Computed values

cubic Hf2MoPd(110) (#225) (t_film = 6.9 Å) was studied in LDA, where its work function equals 4.54 eV. A neutral vacancy on the La sublattice (VLa) in rhombohedral LaSe2Tl (#166) (28-atom host supercell, chemical potentials taken from the elemental phases) was studied in MACE-MPA-0 (machine-learned potential), where its defect formation enthalpy ΔHf equals 6.91 eV. Within r²SCAN, a Gd atom occupying an Y lattice site (GdY) in tetragonal Ag5MgY2 (#139) (1 in every 8 substituted) is found to have an average DOS within approximately ±0.4 eV of the Fermi level of 0.508 states/eV per atom, a spin polarisation of the electronic states near the Fermi level of 3.92 %, a total spin magnetic moment of the cell of 7.537 Bohr magnetons and a largest on-site spin moment of 7.257 Bohr magnetons. hexagonal ordered Si0.5Ge0.5 (#187) was studied in r²SCAN, where its unit-cell parameter a equals 3.906 Å, its unit-cell parameter c equals 6.453 Å, its volumetric mass density equals 3.922 g/cm^3, its average distance from each atom to its closest neighbor equals 2.381 Å and its minimum interatomic distance excluding H atoms equals 2.365 Å. trigonal Co3Fe2Ge(10-10) (#164) (t_film = 10.3 Å) was studied in HISS, where its average DOS within approximately ±0.2 eV of the Fermi level equals 0.176 states/eV per atom, its spin polarisation of the electronic states near the Fermi level equals 27.35 % and its largest on-site spin moment equals 3.352 Bohr magnetons. Within r²SCAN, rhombohedral Al5GaN5P (#146) is found to have a unit-cell parameter a of 5.616 Å and a unit-cell parameter c of 15.72 Å. tetragonal HfInPtRh(100) (#119) (t_film = 4.2 Å) was studied in HSE, where its calculated Eg equals 0.00 eV. chalcopyrite silver indium diselenide (#122) was studied in GGA-PBEsol, where its volume per atom equals 27.3 Å3/atom. Experimentally, it has a volume of 27.00 Å³/atom (diffraction).